{"formula": "Nb2SSe3", "sg": "P-3m1, no. 164", "xc": "SevenNet-l3i5 (machine-learned potential)", "remark": "doubtful: it includes the strain energy of another functional's geometry", "formation energy per atom [eV atom⁻¹]": -0.85}
{"formula": "Bi4O4TeSe", "sg": "Cmmm, no. 65", "xc": "PBEsol+D3", "remark": "doubtful: it includes the strain energy of another functional's geometry", "formation energy per atom [eV atom⁻¹]": -1.00}
{"formula": "Hf3Ca3Si2C2", "sg": "P-4m2, no. 115", "xc": "PET-MAD-S 1.6 (machine-learned potential)", "formation energy per atom [eV atom⁻¹]": -0.28}
{"formula": "WP2", "sg": "C2/m, no. 12", "xc": "DFT (PBE)", "remark": "doubtful: it includes the strain energy of another functional's geometry", "formation energy per atom [eV atom⁻¹]": -0.38}
{"formula": "Al2InY2N5", "sg": "R3m, no. 160", "xc": "DFT (r2SCAN)", "formation energy per atom [eV atom⁻¹]": -1.10}
{"formula": "L12 GaPt3", "xc": "DFT (PBEsol)", "formation energy per atom [eV atom⁻¹]": -0.45, "expt.": "formation enthalpy = -165 kJ/mol (powder, direct synthesis calorimetry at 1373 K)"}
{"formula": "FeNi3Si8", "sg": "Cmmm", "xc": "PET-OMat-S (machine-learned potential)", "formation energy per atom [eV atom⁻¹]": -0.38}
{"formula": "η2-AlCu", "sg": "C2/m", "case": "started as P-1", "xc": "DFT (PBEsol)", "formation energy per atom [eV atom⁻¹]": -0.23, "expt.": "formation enthalpy = -9.8 kcal/mol (298 K)"}
{"formula": "Ta2O5", "sg": "Pmmn", "xc": "DFT (PBE)", "formation energy per atom [eV atom⁻¹]": -2.84, "expt.": "Ta2O5 (phase not stated): formation enthalpy = -3.094 eV/atom (298 K)"}
{"formula": "MnHg4B2O6", "sg": "Pnnm, no. 58", "xc": "PBE+U", "formation energy per atom [eV atom⁻¹]": -1.48}
{"formula": "TaWN2", "sg": "P4/mmm", "xc": "revTPSS", "formation energy per atom [eV atom⁻¹]": -0.32}
{"formula": "Mo2Nb2SSe7", "sg": "P3m1, no. 156", "xc": "PBE+D3(BJ)", "formation energy per atom [eV atom⁻¹]": -0.78}
{"formula": "TiHfS4", "sg": "Pc, no. 7", "xc": "DFT (PBE)", "formation energy per atom [eV atom⁻¹]": -1.27}
{"formula": "MoFe2B4", "sg": "Immm", "xc": "DFT (PBE)", "formation energy per atom [eV atom⁻¹]": -0.40}
{"formula": "SnSi5C6", "sg": "P3m1", "xc": "DFT (PBE)", "formation energy per atom [eV atom⁻¹]": 0.00}
{"formula": "Mg2ScTa", "sg": "Pmm2", "xc": "DFT (PBE)", "remark": "doubtful: it includes the strain energy of another functional's geometry", "formation energy per atom [eV atom⁻¹]": 0.26}
{"formula": "Ta3ZrSi4", "sg": "Pmm2, no. 25", "xc": "rev-vdW-DF2", "remark": "doubtful: it includes the strain energy of another functional's geometry", "formation energy per atom [eV atom⁻¹]": -0.27}
{"formula": "AlCoMnNb", "sg": "F-43m, no. 216", "xc": "DFT (PBE)", "remark": "doubtful: it includes the strain energy of another functional's geometry", "formation energy per atom [eV atom⁻¹]": -0.29}
{"formula": "Sr2SiN2Cl2", "sg": "C2/m, no. 12", "xc": "DFT (LDA)", "formation energy per atom [eV atom⁻¹]": -1.81}
{"formula": "Li2Na2OSe", "sg": "R-3m, no. 166", "xc": "DFT (PBE)", "formation energy per atom [eV atom⁻¹]": -1.04}
{"formula": "WV3S4Se4", "sg": "P-6m2, no. 187", "xc": "DFT (PBE)", "remark": "doubtful: it includes the strain energy of another functional's geometry", "formation energy per atom [eV atom⁻¹]": -0.81}
{"formula": "Sr2FeSi2O7", "sg": "P-421m", "xc": "PBE+U", "formation energy per atom [eV atom⁻¹]": -3.13}
{"formula": "Ru2SrBaO6", "sg": "Pmma, no. 51", "case": "Pmma atomic arrangement with 33% mixed pairs", "xc": "MACE-MPA-0 (machine-learned potential)", "formation energy per atom [eV atom⁻¹]": -1.88}
{"formula": "InN", "sg": "F-43m, no. 216", "xc": "DFT (LDA)", "formation energy per atom [eV atom⁻¹]": -0.33, "expt.": "InN (P63mc): formation enthalpy = -4.2 kcal/mol (298 K)"}